Pt3 Se8 Ta2 (space group Pbam), missing tantalum atom
functional: r2SCAN with HSE06 band edges
(1+/0) donor level above the valence band: 0.35 eV
(1+/0) donor level below the conduction band: 0.82 eV
(0/1-) acceptor level above the valence band: 0.69 eV
(0/1-) acceptor level below the conduction band: 0.48 eV

In2 O5 P1 (space group P-1)
functional: r2SCAN
average volume per atom: 13 Å3/atom
observed: volume 12.28 Å³/atom (diffraction)

ZnTe, Be migration by the interstitial mechanism, zinc-blende, charge +2
functional: r2SCAN
remark: this method missed its lab check
barrier to long-range migration in 3D: 0.72 eV

Ti2BN (space group Cmcm), (001) surface, ending in Ti2BN over Ti2BN
functional: r2SCAN
γ_surf: 2.9 J/m^2

SrZn2Sb2 (space group P-3m1), Li on Zn's site, in the growth that favours it most
functional: r2SCAN+rVV10 with HSE06 band edges
formation energy E_f of the defect with charge 0 for a Fermi level at the top of the valence band: -0.09 eV
formation energy E_f of the defect with charge -1 for a Fermi level at the top of the valence band: -0.07 eV

Ca4 Ni1 O6 (space group R-3c), calcium antisite on the nickel site
functional: r2SCAN with HSE06 band edges
remark: further charges may be stable
zero-phonon line (ZPL) for electron capture at q = -1: 1.79 eV
relaxation energy for electron capture in charge state -1: 0.62 eV
average phonon energy for electron capture in charge state -1: 47 meV
lower bound to the Huang-Rhys S factor for electron capture at a centre in charge state -1: 13.2
classical energy barrier to non-radiative electron capture by the defect in charge state -1: 0.54 eV
free-to-bound emission peak (radiative electron capture, initial q = -1): 1.17 eV

ordered Ga0.8Al0.2Sb (space group R3m), missing antimony atom, site 3a at 0 0 0.25, in the growth that favours it most
functional: r2SCAN+rVV10 with HSE06 band edges
remark: further charges may be stable
defect formation energy at mid-gap: 2.32 eV

27R-SiC (space group R3m), P on C's site, site 3a at 0 0 0.25
functional: r2SCAN with HSE06 band edges
(1+/0) donor level above the valence band: 2.86 eV
(1+/0) donor level below the conduction band: 0.06 eV
observed: SiC (4H, P63mc): defect level below the conduction band 120 meV (for P, donor, cubic site); SiC (6H, P63mc): defect level below the conduction band 110 meV (for P, donor, cubic sites, electrical measurements)